α-KHF2 (I4/mcm): theory against experiment

Highest zone-center phonon (calculated without LO-TO splitting)
- experiment: 1450 cm⁻¹ (infrared absorption between 90 and 293 K)
- calculated, LDA: 1699 cm⁻¹
- calculated, AM05: 1606 cm⁻¹
- calculated, vdW-DF3-opt2: 1477 cm⁻¹
- calculated, HSE06+D3: 1418 cm⁻¹
- calculated, revPBE: 1344 cm⁻¹
- calculated, PBEsol: 1786 cm⁻¹
- calculated, r²SCAN: 1368 cm⁻¹
- calculated, rev-vdW-DF2: 1461 cm⁻¹
- calculated, r2SCANh: 1357 cm⁻¹
- calculated, r2SCAN+D3: 1378 cm⁻¹
- calculated, HSE06: 1383 cm⁻¹
- calculated, PET-OMAD-S (machine-learned potential): 1630 cm⁻¹
- calculated, BEEF-vdW: 1286 cm⁻¹
- calculated, PBE: 1419 cm⁻¹

Lattice constant a
- experiment: 5.681 Å (tetragonal)
- experiment: 5.68 Å (F5_2 type)
- experiment: 5.67 Å (tetragonal)
- experiment: 5.668 Å (X-ray diffraction)
- calculated, optB88-vdW: 5.637 Å
- calculated, BEEF-vdW: 5.837 Å
- calculated, HSEsol: 5.595 Å
- calculated, r2SCAN+D4: 5.598 Å
- calculated, B3LYP: 5.714 Å
- calculated, rev-vdW-DF2: 5.656 Å
- calculated, optB86b-vdW: 5.647 Å
- calculated, PBE: 5.749 Å
- calculated, r²SCAN: 5.608 Å
- calculated, r2SCAN+D3: 5.585 Å
- calculated, HSE06: 5.684 Å
- calculated, revPBE+D3: 5.752 Å
- calculated, MS2: 5.635 Å
- calculated, HSE06+D3: 5.609 Å

Bulk modulus
- experiment: 25.1 GPa (powder)
- calculated, r²SCAN: 31.7 GPa
- calculated, PET-OMAD-S (machine-learned potential): 27.88 GPa
- calculated, PBE: 24 GPa
- calculated, r2SCAN+rVV10: 35 GPa
- calculated, PBEsol: 29.19 GPa